Within r2SCAN, Sn_P in In₃Al₃PAs₅ (P1, #1) (1 in 4) is found to have a calculated widest DOS gap near the Fermi level EF of 1.050 eV and a calculated ε(lowest unoccupied) − ε(highest occupied) of 0.000 eV.

Within PBEsol, Br_Te in Cu₂ZnGeTe₄ (I4̄, #82) (1 in 16) is found to have a calculated widest DOS gap near the Fermi level EF of 0.246 eV and a calculated ε(lowest unoccupied) − ε(highest occupied) of 0.000 eV.

Bi_Si in dimagnesium silicate (P3̄m1, #164) (1 in 6) was studied in HSE06, where its calculated widest DOS gap near the Fermi level EF equals 2.932 eV, its calculated ε(lowest unoccupied) − ε(highest occupied) equals 1.606 eV, its total spin magnetic moment of the cell equals 1 μ_B and its largest atomic spin magnetic moment equals 0.294 μ_B. Experimentally, undoped Mg2SiO4 (forsterite, Pnma) has an optical gap of 7.5 eV (single crystal, onset of absorption, possibly excitonic, band gap may be higher, optical transmission).

Sr substituting for Na in NaBC (P63/mmc) (12.5% Sr) was studied in PBEsol (remark: doubtful), where its calculated widest DOS gap near the Fermi level EF equals 0.270 eV.

A neutral Sb-on-Sc antisite (site 1 of 2) in a sheet of Sc2Bi2Sb2Te9 (30-atom cell) was studied in HSEsol, where its calculated widest DOS gap near the Fermi level EF equals 1.443 eV and its calculated ε(lowest unoccupied) − ε(highest occupied) equals 1.443 eV.

Within evGW0@r²SCAN, N_O (site 8 of 8) in Al₂TaNbO₈ (Cm, #8) (12.5% N) is found to have a calculated widest DOS gap near the Fermi level EF of 2.801 eV and a calculated ε(lowest unoccupied) − ε(highest occupied) of 2.801 eV.

Within HSE06, Zn_Cu in 2H delafossite copper aluminum dioxide (1 in 8) is found to have a calculated widest DOS gap near the Fermi level EF of 1.461 eV, a calculated ε(lowest unoccupied) − ε(highest occupied) of 0.412 eV, a total spin magnetic moment of the cell of 1 μ_B and a largest atomic spin magnetic moment of 0.197 μ_B.

Zn_Ga (site 6 of 7) in Ga₇As₅Sb₂ (R3m, #160) (3.57% Zn) was studied in HSE06, where its calculated widest DOS gap near the Fermi level EF equals 0.213 eV and its calculated ε(lowest unoccupied) − ε(highest occupied) equals 0.000 eV.

S_Mo[0] in a sheet of WMoS₄ (24-atom cell) was studied in SCAN+rVV10, where its calculated widest DOS gap near the Fermi level EF equals 0.640 eV and its calculated ε(lowest unoccupied) − ε(highest occupied) equals 0.391 eV.

Vac_Al[0] (site 1 of 2) in Sc₂GaAl₂N₅ (R3m, #160) (40-atom cell) was studied in r²SCAN-L (remark: doubtful: the moment doesn't fit the electron count, so bands are partly filled on this k-mesh), where its calculated widest DOS gap near the Fermi level EF equals 0.976 eV and its calculated ε(lowest unoccupied) − ε(highest occupied) equals 0.000 eV.

Within r²SCAN+rVV10, Sc₄InGaON₅ (P1, #1) (close pair) is found to have a calculated widest DOS gap near the Fermi level EF of 1.524 eV and a calculated ε(lowest unoccupied) − ε(highest occupied) of 0.000 eV.

N_O (4-fold site) in zinc orthosilicate (P3̄m1, #164) (6.25% N) was studied in PBEsol, where its calculated widest DOS gap near the Fermi level EF equals 2.148 eV and its calculated ε(lowest unoccupied) − ε(highest occupied) equals 0.000 eV. As measured, undoped Zn2SiO4 (willemite, R-3) has a band gap of 5.4 eV.

In₃Ga₃PAs₅ (Pm, #6) was studied in r2SCAN, where its calculated widest DOS gap near the Fermi level EF equals 0.517 eV and its calculated ε(lowest unoccupied) − ε(highest occupied) equals 0.517 eV.

Within HSE06, Vac_Se[0] (next to 4 Ca) in BaCa₂ZnSe₄ (Cmcm, #63) (32-atom cell) (remark: doubtful: the moment doesn't fit the electron count, so bands are partly filled on this k-mesh) is found to have a calculated widest DOS gap near the Fermi level EF of 1.662 eV, a calculated ε(lowest unoccupied) − ε(highest occupied) of 0.000 eV, a total spin magnetic moment of the cell of 0.750 μ_B and a largest atomic spin magnetic moment of 0.026 μ_B.

MgCd₄Zn₃S₈ (Pm, #6) was studied in r²SCAN+D3(BJ)+SOC, where its calculated widest DOS gap near the Fermi level EF equals 1.897 eV and its calculated ε(lowest unoccupied) − ε(highest occupied) equals 1.897 eV.

Within HISS, Vac_Ge[0] (next to 2 S and 4 Se) in Sn₂Ge₃S₂Se₃ (Cm, #8) (30-atom cell) is found to have a calculated widest DOS gap near the Fermi level EF of 0.392 eV and a calculated ε(lowest unoccupied) − ε(highest occupied) of 0.000 eV.

Vac_S[0] (site 1 of 2) in Ge₇S₂Se₄Te (Cm, #8) (42-atom cell) was studied in HSE06, where its calculated widest DOS gap near the Fermi level EF equals 0.256 eV and its calculated ε(lowest unoccupied) − ε(highest occupied) equals 0.256 eV.

Y_In (site 1 of 3) in In₃GaAl₃N₇ (Cm, #8) (1 in 6) was studied in TASK, where its calculated widest DOS gap near the Fermi level EF equals 2.159 eV and its calculated ε(lowest unoccupied) − ε(highest occupied) equals 2.159 eV.

Within HSE06, Mg_Sn in stannic sulfide (Fd3̄m, #227) (6.25% Mg) is found to have a calculated widest DOS gap near the Fermi level EF of 1.415 eV, a calculated ε(lowest unoccupied) − ε(highest occupied) of 0.276 eV, a total spin magnetic moment of the cell of 2 μ_B and a largest atomic spin magnetic moment of 0.451 μ_B. In experiments on SnS2 (P-3m1), the band gap is 2.1 eV (n-type).

orthorhombic magnesium silicon nitride was studied in TASK, where its calculated widest DOS gap near the Fermi level EF equals 5.951 eV and its calculated ε(lowest unoccupied) − ε(highest occupied) equals 5.951 eV. In the lab, it shows a band gap of 5.6 eV (wurtzite-type superstructure, orthorhombic, powder, X-ray absorption and emission spectroscopy).

S substituting for O in KTlO2 (R-3m) (1 in 26) was studied in r2SCAN, where its calculated widest DOS gap near the Fermi level EF equals 1.275 eV and its calculated ε(lowest unoccupied) − ε(highest occupied) equals 1.275 eV.

Within HSE06, Zr_Pt in 1T-platinum disulphide (1 in 9) is found to have a calculated widest DOS gap near the Fermi level EF of 1.359 eV and a calculated ε(lowest unoccupied) − ε(highest occupied) of 1.359 eV. When undoped PtS2 (P-3m1) is measured, the band gap is 0.95 eV.

Cd_Zn in ZnIn₂SnAs₄ (I4̄2m, #121) (1 in 4) was studied in HSE06, where its calculated widest DOS gap near the Fermi level EF equals 0.457 eV and its calculated ε(lowest unoccupied) − ε(highest occupied) equals 0.457 eV.

Ba₂MgSeO₆ (Fm3̄m, #225) was studied in PBE0 (remark: doubtful), where its calculated widest DOS gap near the Fermi level EF equals 3.331 eV.

Within optB88-vdW+U, Cd₃Hg₂Zn₂S₇ (R3m, #160) is found to have a calculated widest DOS gap near the Fermi level EF of 0.257 eV and a calculated ε(lowest unoccupied) − ε(highest occupied) of 0.257 eV.

BaPbHgO₂Br₂ (Cm, #8) was studied in MVS, where its calculated widest DOS gap near the Fermi level EF equals 3.258 eV and its calculated ε(lowest unoccupied) − ε(highest occupied) equals 3.258 eV.

Within CAM-B3LYP, Se_Sb[0] in beta-KP₂SbSe₆ (40-atom cell) (remark: doubtful) is found to have a calculated widest DOS gap near the Fermi level EF of 3.615 eV.

Si substituting for B in Be2H4BNO3F2 (R3) (1 in 4) was studied in rVV10 (remark: doubtful), where its calculated widest DOS gap near the Fermi level EF equals 2.466 eV. When undoped Be2H4BNO3F2 (R32) is measured, the optical gap is 8.12 eV (UV absorption edge).

Within PBEsol, a 2D sheet of YZnPS is found to have a calculated widest DOS gap near the Fermi level EF of 1.064 eV and a calculated ε(lowest unoccupied) − ε(highest occupied) of 1.064 eV.

Vac_O[0] (site 1 of 2) in YGe₂TaO₈ (I4̄, #82) (24-atom cell) was studied in DSH, where its calculated widest DOS gap near the Fermi level EF equals 3.932 eV and its calculated ε(lowest unoccupied) − ε(highest occupied) equals 3.932 eV.

A neutral O interstitial in Ta2O5 (Cmmm) (28-atom cell) was studied in HSE06@PBE, where its calculated widest DOS gap near the Fermi level EF equals 4.055 eV and its calculated ε(lowest unoccupied) − ε(highest occupied) equals 4.055 eV. Experimentally, undoped Ta2O5 (phase not stated) has a band gap of 4.0 eV.

Within TPSSh, chalcostibite copper antimony disulphide (Pnma, #62) is found to have a calculated widest DOS gap near the Fermi level EF of 1.381 eV and a calculated ε(lowest unoccupied) − ε(highest occupied) of 1.381 eV. Experimentally, CuSbS2 (Pnma) has an optical gap of 1.5 eV (surface oxidised to antimony oxide, optical measurements).